Computed values

## CdPb4STe4 (No. 166), at 8 GPa
DFT-LDA results
remark: doubtful: the gap is so narrow that the bands may be crossed or inverted
calculated band gap: 0.12 eV

## NbTe2Br2 (P-1), on the lattice of NbSe2Br2
r2SCAN+D3(BJ)-ATM results
calculated band gap: 0.51 eV

## AlAu4 (No. 65)
GGA-PBEsol results
calculated band gap: 0.00 eV
expt.: AlAu4 (cubic): band gap = 0 eV (metallic, no gap)

## Nb2TaN3 (No. 186)
HSE results
calculated band gap: 0.00 eV

## BiNbO4 (Cmc21), +1.5% uniaxial strain along [010]
HISS results
calculated band gap: 4.31 eV
expt.: BiNbO4 (Pnna): optical gap = 3.08 eV (at an unstated temperature, by diffuse reflectance, on a polycrystal)

## Li3MoO3F3 (R3), -2% biaxial strain in the (0001) plane
HSE results
calculated band gap: 5.62 eV

## Ta2WGe6 (C222)
HSE results
calculated band gap: 0.00 eV

## Ni2Nb (No. 227)
DFT-LDA results
calculated band gap: 0.00 eV

## half-Heusler TiPtGe (F-43m)
optB86b-vdW results
calculated band gap: 0.89 eV

## NiCo3 (No. 187)
DFT-LDA results
calculated band gap: 0.00 eV

## ZnCu2I4 (No. 121), uniaxial [100] strain of +2%, laterally clamped
HSE results
calculated band gap: 3.07 eV
expt.: ZnCu2I4 (I-42m): band gap = 3.1 eV (film, optical absorption)

## KH2N (No. 8)
HSE results
calculated band gap: 3.35 eV

## Bi2AsP5S12 (No. 6)
rVV10 results
calculated band gap: 0.41 eV

## Ga2NP (No. 25)
SCAN0 results
calculated band gap: 1.02 eV

## Pb2HgSn3Se6 (C2/m), -3% uniaxial strain along [010], other dimensions held
r²SCAN results
remark: doubtful: the gap is so narrow that the bands may be crossed or inverted
calculated band gap: 0.08 eV

## SnPb2MgTe3S (No. 6)
r2SCAN+rVV10 results
calculated band gap: 0.29 eV

## tungsten monohydride (No. 194), (0001)-plane biaxial strain: -1.5%
GGA-PBEsol results
calculated band gap: 0.00 eV

## ordered Sn0.5Ge0.25Si0.25 (No. 25), -1.5% [010] uniaxial strain
r²SCAN results
calculated band gap: 0.00 eV

## RbCsSb2STe3 (No. 1)
AK13 results
calculated band gap: 1.82 eV

## Rh4GaAlSn2 (Pmmm), on the lattice of Co4GaAlSn2
DFT-LDA results
calculated band gap: 0.00 eV

## PdRb2AsP (No. 11), (001)-plane biaxial strain: +2.4%
HSE results
calculated band gap: 1.70 eV

## TiSnPtSe6 (Cm)
evGW@r2SCAN results
calculated band gap: 1.38 eV

## ordered Si2.5Ge1.5C (No. 160)
HSE12s results
calculated band gap: 0.00 eV

## ordered Sc0.25Al0.75N (No. 156), (0001)-plane biaxial strain: -2%
DD-r2SCANH results
calculated band gap: 4.68 eV

## TaSi (I41/amd)
optB86b-vdW results
calculated band gap: 0.00 eV

## half-Heusler BiCoZr, +2% [110] uniaxial strain
DSH+SOC results
calculated band gap: 0.71 eV

## TaSc6SbO2 (No. 225)
HSE12s results
calculated band gap: 0.00 eV

## tetradymite-type Sb2SeTe2
HSE results
calculated band gap: 0.20 eV
expt.: band gap = 0.34 eV (296 K, optical transmission)

## Li2RbCsTe2 (No. 99)
HSE results
calculated band gap: 2.99 eV

## AcLi2NaP2 (No. 164)
HISS+SOC results
calculated band gap: 1.67 eV

## HgLiNaSiSe4 (No. 82)
HISS results
calculated band gap: 2.24 eV

## Rh2Zr (No. 194), lattice parameters set to NbRh2 values
HSE results
calculated band gap: 0.00 eV